{"formula": "ZrPtGe", "sg": "P6_3mc", "xc": "DFT-PBEsol", "volume [Å³ per atom]": 18, "measured": "ZrPtGe (Pnma): volume 16.91 Å³/atom (295 K, diffraction)"}
{"formula": "ZnGa2Te2Se2", "sg": "C2", "xc": "PBEsol+U+D3(BJ)-ATM", "volume [Å³ per atom]": 26}